Simulation summary

Crystal & Symmetry & Case & Method & Remark & Result & measured \\
\hline
CaBaAsF(101) slab & P4/nmm, tetragonal & thickness t = 8.4 Å & DFT-HSE06 & doubtful: the cells may differ in a second way, such as a distortion that only some of them made, so their differences needn't come from the stated change & calculated VBM–CBM gap 1.96 eV & - \\
Bi$_{4}$Sc$_{5}$Te & I4/m, tetragonal & - & DFT-HSE06 & doubtful: it includes the strain energy of another functional's geometry & formation energy per atom -0.96 eV/atom & - \\
La6Ru2Zn & C2/m & Al substituting for Zn, 1 in 4 & PET-OMat-S (machine-learned potential) & - & energy of substitution -0.03 eV & - \\
In7N2P2Sb3 & R3m & neutral In vacancy (site 1 of 7), 42-atom cell & AM05 & - & average DOS within approximately ±0.4 eV of the Fermi level 0.193 states/eV per atom & - \\
IrMn$_{3}$Ti$_{3}$Hf & Pmmm, orthorhombic & - & DFT-PBEsol & - & ΔH$_{mix}$ relative to Hf$_{4}$Mn$_{3}$Ir (Pmmm) and Ti$_{4}$Mn$_{3}$Ir (Pmmm) 21.39 meV atom⁻¹; ν$_{VRH}$ 0.310; longitudinal sound speed in the polycrystalline material 5.571 km/s; isotropic aggregate V$_{S}$ 2.922 km/s; θ$_{D}$ from the mean sound velocity 405.7 K & - \\
Ti$_{2}$Zr$_{2}$C$_{3}$ & C2/m, monoclinic & - & r²SCAN+rVV10 & - & volume per atom 13.3 Å3/atom & - \\
HfZrCr4 & F-43m & V substituting for Cr, 1 in 16 & BEEF-vdW & - & energy of substitution 0.02 eV & - \\
In$_{3}$AgAu$_{12}$ & Amm2, orthorhombic & - & DFT-r2SCAN & - & average DOS within approximately ±0.4 eV of the Fermi level 0.287 states/eV per atom & - \\
AgRbCsSb & P2$_{1}$/m, monoclinic & $\mathrm{Va_{Sb}}^{0}$ defect, 32-atom supercell & DFT-HSE06 & doubtful: the moment doesn't fit the electron count, so bands are partly filled on this k-mesh & calculated largest energy gap near the Fermi level 0.846 eV; calculated highest occupied to lowest unoccupied eigenvalue gap 0.000 eV; total spin moment per cell 0.750 μB; largest atomic spin magnetic moment 0.042 μB & - \\
Ga$_{2}$MgBa$_{2}$As$_{4}$ & C2/m, monoclinic & - & OFR2 & doubtful: it includes the strain energy of another functional's geometry & formation energy per atom -0.81 eV/atom & - \\
CoV$_{3}$ & Pm-3n, cubic & $\mathrm{Ge_{V}}$ defect, 1-in-24 replacement & DFT-r2SCAN & - & energy of substitution -0.14 eV & - \\
PbCrO4 & I41/a & - & DFT-HSE06 & - & calculated VBM–CBM gap 2.89 eV & PbCrO4 (monazite, monoclinic P21/n, P21/c): band gap 2.3 eV (optical absorption) \\
BiAgSb$_{2}$Te$_{4}$ & I4/mmm, tetragonal & - & OFR2 & doubtful: it includes the strain energy of another functional's geometry & formation energy per atom -0.05 eV/atom & - \\
ordered Zr$_{0.5}$Ti$_{0.5}$Pd & - & slab cut parallel to the (110) plane, ca. 13 Å thick, in the ordered crystal's own setting, outermost Pd sites occupied by Ni & DFT-r2SCAN & - & work function Φ 3.66 eV & - \\
Ni$_{2}$Pt$_{4}$CoFe & I4/mmm, tetragonal & - & DFT-PBEsol & - & isotropic aggregate V$_{S}$ 2.625 km/s; θ$_{D}$ from the mean sound velocity 371.4 K & - \\
Cu$_{10}$Ni$_{3}$Co & C2, monoclinic & - & EAM (force field) & - & volume per atom 11.6 Å3/atom & - \\
Rh$_{5}$NiPt$_{4}$Co$_{4}$ & Pm, monoclinic & - & DFT-r2SCAN & doubtful: it includes the strain energy of another functional's geometry & formation energy per atom 0.02 eV/atom & - \\
Ni$_{3}$ZrGe$_{2}$(10-10) slab & P6$_{3}$/mmc, hexagonal & thickness t = 10.3 Å & DFT-r2SCAN & - & average DOS within approximately ±0.2 eV of the Fermi level 0.701 states/eV per atom & - \\
Al$_{3}$IrHf$_{3}$Si$_{2}$ & P-62m, hexagonal & - & PET-OMat-S (machine-learned potential) & - & elastic stiffness c44 92.65 GPa; ν$_{VRH}$ 0.299; longitudinal sound speed in the polycrystalline material 4.942 km/s; isotropic aggregate V$_{S}$ 2.647 km/s; θ$_{D}$ from the mean sound velocity 343.6 K & - \\
Bi$_{4}$Ga$_{4}$CdS & Cm, monoclinic & $\mathrm{Hg_{Ga}}$ defect (site 4 of 4), 1-in-12 replacement & GAM & - & calculated highest occupied to lowest unoccupied eigenvalue gap 0.000 eV & - \\
Ga$_{4}$AlN$_{3}$As$_{2}$ & P1, triclinic & - & DFT-PBEsol & - & m$_{e}$* 0.09 m0 & - \\
ordered InP$_{0.8}$As$_{0.2}$(100) slab & I-4, tetragonal & thickness t = 4.7 Å & DFT-HSE06 & doubtful & work function Φ 4.28 eV & - \\
Rb2SrSnTe4 & I-42m & (001) surface, 11.9 Å film & DFT-HSE06 & - & electron affinity (EA) 3.86 eV & - \\
CaPtIn5 & P4/mmm & Cd substituting for In (11-fold site), 1 in 20 & DFT-r2SCAN & - & average DOS within approximately ±0.4 eV of the Fermi level 0.308 states/eV per atom & - \\